DFT results

Formula; Symmetry; System; Theory; Remark; Result; experiment
orthorhombic Sn2Pb3Se2Te3; Imm2, #44; -; PET-OMAD-S (machine-learned potential); -; minimum optical phonon frequency ω_min at the Γ point (imaginary modes negative) -65.52 1/cm; -
tetragonal Fe3AlSiGe; P4mm, #99; -; PET-OMat-S (machine-learned potential); -; energy relative to the P4/mmm ordering -7.629 meV atom⁻¹; -
tetragonal BaHfP2; P4/nmm, #129; -; r2SCAN meta-GGA; -; formation energy -1.3 eV atom⁻¹; -
trigonal BaPtTeO6; P312, #149; -; r2SCAN meta-GGA; -; "lattice constant a 5.260 angstrom; c 5.821 angstrom; density 6.620 g/cc; mean nearest-neighbour distance 2.036 angstrom"; -
tetragonal BiTe; P4/mmm, #123; -; GFN1-xTB (tight binding); -; volume 30 Å³/atom; BiTe (P-3m1): volume = 33.89 Å³/atom (diffraction)
Co5GaC2; Immm; -0.5% biaxial strain in the (001) plane; HSE06 hybrid DFT; -; net magnetic moment μ 0.2 Bohr magnetons per atom; -
rhombohedral InGa2B2Bi5; R3m, #160; (0001)-plane biaxial strain: +2.4%; r2SCAN meta-GGA; -; volume 30 Å³/atom; -
monoclinic Rh2Co; C2/m, #12; -; vdW-DF2; -; "mean density of states in a window of roughly ±0.2 eV centred on E_F 1.537 states/eV per atom; spin polarisation near the Fermi level 12.34 %; maximum spin magnetic moment on a single atom 1.551 μB"; -
trigonal NaLiV2S4; P-3m1, #164; -; r2SCAN+D3(BJ); doubtful; "average electronic part of the relative permittivity 14.98; static refractive index n(0) averaged over directions 3.870"; -
hexagonal CsNiF3; -; alternating spin-up and spin-down (0001) planes; MGGAC; -; net magnetic moment μ 0.0 Bohr magnetons per atom; CsNiF3 (phase not stated): saturation moment per atom = 0.12 μB (4.2 K, not the form ordering near 2.7 K)
TiSn2SSe5; P3m1; on the lattice of HfSn2SSe5; DFT-LDA; doubtful: the gap is so narrow that the bands may be inverted; electron band mass 0.30 mₑ; -
cubic PtLi7; Fm-3m, #225; (001)-plane biaxial strain: +3%; MS2; doubtful: the k-mesh, or the interpolation on it, may be too coarse; mean density of states in a window of roughly ±0.2 eV centred on E_F 0.362 states/eV per atom; -